[DFT (PBEsol)] Ga1 In1 O6 Zn3 (R3m), cadmium replacing indium, 1 in 4: unit-cell edge length a = 3.289 Å, lattice parameter c = 41.48 Å, average distance from the dopant site to its 6 nearest neighbors = 2.252 Å, relative change in volume per atom = 0.222 %
[DFT (PBEsol)] C1 Ge1 Sn2 (R3m), neutral tin on the germanium site, 28-atom cell, from the pure elements: formation energy E_f = 0.66 eV
[PW91] InGaBP3 (P3m1) (remark: doubtful: the gap is so narrow that the bands may be inverted): hole conductivity effective mass (directional harmonic mean) = 0.205 m₀
[RPBE] As3 Ga1 In2 (P3m1), neutral indium monovacancy (site 2 of 2), 24-atom cell, from the pure elements (remark: doubtful: it includes the strain energy of another functional's geometry): formation energy E_f = 2.62 eV
[DFT (PBE)] (0001)-oriented tellurium-I surface, 15.9 Å film: electron work function = 4.66 eV [experiment: Te (P3121): work function = 4.95 eV]
[PBE0@PBE] Ba1 O8 Pb1 S2 (Pmc21), neutral sulfur monovacancy (site 2 of 2), 24-atom cell: theoretical electronic gap between occupied and empty levels = 2.282 eV, net spin magnetization integrated over the cell = 2 μ_B, largest local spin magnetic moment μ_spin = 0.599 μ_B
[PET-OMAD-S (machine-learned potential)] (110)-oriented antifluorite disodium selenide surface (Fm-3m), 19.3 Å film: surface energy per unit area = 0.37 J/m2
[HSE06 hybrid DFT] (11-20)-oriented ordered AlP0.4As0.6 surface (R3m), 4.0 Å film: VBM depth below vacuum = 6.31 eV
[DFT (PBE)] Mg2CdZnS4 (P3m1): low-frequency dielectric constant = 8.3
[DFT (PBEsol)] SiSn (Ama2): ΔHf = 0.17 eV atom⁻¹
[HSE06@PBE] BaPbSSe (R3m), (11-20) surface, 6.8 Å film: theoretical minimum direct band gap = 1.824 eV
[DFT (PBEsol)] (100)-oriented orthorhombic lanthanum scandium oxide surface, 8.7 Å film: VBM depth below vacuum = 5.70 eV
[PET-OMat-S (machine-learned potential)] In1 Ni2 Sb1 (Pmn21): V/N = 16.9 A^3/atom
[DFT (PBE)] ordered Ba0.25Sr0.75Pb (Cm): crystallographic density Dx = 6.596 g/cm³, average nearest-neighbour interatomic distance = 3.346 Å, unit-cell edge length a = 10.37 Å, unit cell dimension b = 9.475 Å, lattice parameter c = 6.810 Å, lattice parameter β (conventional cell) = 112.3 degrees
[DFT (PBEsol)] ordered MgSe0.5Te0.5 (Pmn21), antimony replacing tellurium, 1 in 8: net spin magnetization integrated over the cell = 0.998 μ_B, largest local spin magnetic moment μ_spin = 0.235 μ_B
[DFT (PBE)] zinc tin trioxide (R32), silver replacing zinc, 25% Ag: unit-cell edge length a = 5.406 Å, lattice parameter c = 14.54 Å, average distance from the dopant site to its 3 nearest neighbors = 2.236 Å, relative change in volume per atom = 3.088 %